{"formula": "FeCo3Ge", "sg": "Cmcm", "case": "(001) surface, 4.0 Å slab", "xc": "HSE06", "total magnetic moment per atom [μ_B/atom]": 1.81}
{"formula": "ordered Mg0.625Zn0.375O", "sg": "P3m1", "case": "Li on the Mg site (LiMg) (site 1 of 5), substituted fraction x = 1/15", "xc": "mBEEF", "M_tot per cell [μ_B]": 1, "largest local magnetic moment (spin contribution) [μ_B]": 0.119}
{"formula": "ordered Cs0.5Rb0.5MgBi", "sg": "P4mm", "case": "neutral missing Bi atom (VBi) (site 2 of 2), supercell size: 48 atoms", "xc": "WC", "remark": "doubtful", "theoretical width of the largest electronic gap close to EF [eV]": 0.464}
{"formula": "SiTe2", "case": "Sn substituting for Si in a sheet, 1 in 8", "xc": "TPSS", "conduction band minimum below the vacuum level [eV]": 3.85}
{"formula": "Au3Ag5In4", "sg": "P3m1", "case": "neutral antisite Au on the Ag sublattice (AuAg) (next to 6 Ag and 6 In), 48-atom simulation cell, with respect to the elemental phases", "xc": "SevenNet-0 (machine-learned potential)", "E_form [eV]": -0.38}
{"formula": "T′-La4Ni3O8", "case": "Zn on the Ni site (ZnNi) (site 1 of 2), substituted fraction x = 1/6", "xc": "HSE06", "remark": "doubtful: it includes the strain energy of another functional's geometry", "substitution energy [eV]": -3.22}
{"formula": "Rh2Zn", "sg": "I4/mmm", "case": "(001) surface, 21.9 Å slab", "xc": "r2SCAN+rVV10", "theoretical band-gap energy [eV]": 0.00}
{"formula": "Mg3Zn3S4Se2", "sg": "Cm", "case": "P on the Se site (PSe) (next to 2 Mg and 2 Zn), substituted fraction x = 1/6", "xc": "r²SCAN", "M_tot per cell [μ_B]": 1, "largest local magnetic moment (spin contribution) [μ_B]": 0.415}
{"formula": "Y2PdAg", "sg": "P4/mmm", "xc": "PBEsol", "density of states within about 0.4 eV of the Fermi energy [states/eV per atom]": 0.731}
{"formula": "GeSi2", "sg": "I41/amd", "case": "(110) surface, H-terminated 6.9 Å slab", "xc": "WC", "ionisation energy [eV]": 5.14}
{"formula": "MgMn2P2O8F2", "sg": "P-1", "xc": "LDA", "largest local magnetic moment (spin contribution) [μ_B]": 3.541}
{"formula": "InP", "case": "Na on the In site (NaIn), substituted fraction x = 1/16", "xc": "r2SCAN-L", "remark": "doubtful: it includes the strain energy of another functional's geometry", "substitution energy [eV]": 2.24}
{"formula": "SrMnSb2", "sg": "P4/nmm", "case": "(101) surface, 12.2 Å slab", "xc": "mBEEF", "remark": "not the ground state; doubtful: it includes the strain energy of another functional's geometry", "surface formation energy [J m-2]": 0.72}
{"formula": "Pd3Au2AgSn6", "sg": "C2/m", "case": "(100) surface, 13.2 Å slab", "xc": "HSE06", "remark": "doubtful: it includes the strain energy of another functional's geometry", "surface formation energy [J m-2]": 0.90}
{"formula": "FeRh2S4", "sg": "I41/amd", "case": "In on the Fe site (InFe), substituted fraction x = 1/4", "xc": "SCAN+rVV10", "density of states within about 0.4 eV of the Fermi energy [states/eV per atom]": 0.363, "spin polarisation in the vicinity of the Fermi level [%]": -51.90, "M_tot per cell [μ_B]": 10.93, "largest local magnetic moment (spin contribution) [μ_B]": 2.962}
{"formula": "Fe2CoNi3", "sg": "Cmmm", "xc": "MEAM (force field)", "remark": "without LO-TO splitting", "top zone-centre optical mode [1/cm]": 286}
{"formula": "Mg3YSc3", "sg": "P63/m", "xc": "HSE06", "theoretical band-gap energy [eV]": 0.00}
{"formula": "CuFe2Ge2", "sg": "Pmma", "case": "neutral missing Cu atom (VCu), 30-atom simulation cell, with respect to the elemental phases", "xc": "HSE06", "remark": "doubtful: it includes the strain energy of another functional's geometry", "E_form [eV]": 0.31}
{"formula": "CuRh2O4", "sg": "I41/amd", "case": "S on the O site (SO), substituted fraction x = 1/16", "xc": "PBEsol", "remark": "doubtful", "substitution energy [eV]": 0.89}
{"formula": "RhPdZnGa", "sg": "F-43m", "case": "(110) surface, 4.2 Å film", "xc": "PET-MAD-S 1.6 (machine-learned potential)", "surface formation energy [J m-2]": 1.49}
{"formula": "Heusler TiCo2Al", "xc": "HSE06", "remark": "doubtful", "density of states within about 0.4 eV of the Fermi energy [states/eV per atom]": 0.244, "spin polarisation in the vicinity of the Fermi level [%]": 69.72, "largest local magnetic moment (spin contribution) [μ_B]": 1.087, "experiment": "ordered moment 0.35 μB (for Co)"}
{"formula": "WPt9Cu2", "sg": "P4/mmm", "xc": "r2SCAN+rVV10", "density of states within about 0.4 eV of the Fermi energy [states/eV per atom]": 0.860}
{"formula": "2H-GaP", "case": "Ca on the Ga site (CaGa), substituted fraction x = 1/18", "xc": "r²SCAN", "theoretical width of the largest electronic gap close to EF [eV]": 1.578, "theoretical gap between the highest occupied and lowest unoccupied levels [eV]": 0.000, "experiment": "GaP (P63mc): band gap 2.19 eV (nanostructure, film, 10 K, photoluminescence excitation)"}
{"formula": "Y3Cu2", "sg": "Cmmm", "xc": "PBEsol", "density of states within about 0.2 eV of the Fermi energy [states/eV per atom]": 1.014}
{"formula": "MgZn5GeO8", "sg": "Immm", "xc": "rigid-ion Morse (force field)", "transverse acoustic velocity vT in polycrystalline form [km/s]": 3.851, "Debye temperature from elastic wave velocities [K]": 595.9}
{"formula": "tavorite-type LiFeSO4F", "case": "neutral missing S atom (VS), supercell size: 32 atoms", "xc": "WC", "remark": "doubtful: a reported test of magnetic order or of stability may not show what is said of it", "M_tot per cell [μ_B]": 0.000, "largest local magnetic moment (spin contribution) [μ_B]": 3.839}
{"formula": "PtNi3", "sg": "P63/mmc", "case": "Li on the Ni site (LiNi), substituted fraction x = 1/18", "xc": "PBEsol", "substitution energy [eV]": -0.47}
{"formula": "TiGeO4", "sg": "P21/c", "case": "(001) surface, 9.8 Å film", "xc": "PBEsol+U", "ionisation energy [eV]": 6.78}
{"formula": "Tl2PbI4", "sg": "C2/m", "xc": "PBEsol", "ΔHf [eV atom⁻¹]": -0.76}
{"formula": "Hf2NbCr2C5", "sg": "R3m", "case": "neutral missing Hf atom (VHf) (site 2 of 2), 40-atom simulation cell, with respect to the elemental phases", "xc": "PBEsol", "E_form [eV]": 7.87}
{"formula": "V6RhCu", "sg": "Pm-3", "case": "neutral O in an interstitial position (O(i)), 32-atom simulation cell, with respect to the elemental phases", "xc": "PBEsol", "E_form [eV]": -1.57}
{"formula": "YSc3Zn8", "sg": "P3m1", "case": "neutral antisite Y on the Zn sublattice (YZn) (site 4 of 4), supercell size: 36 atoms", "xc": "LDA", "density of states within about 0.4 eV of the Fermi energy [states/eV per atom]": 0.840}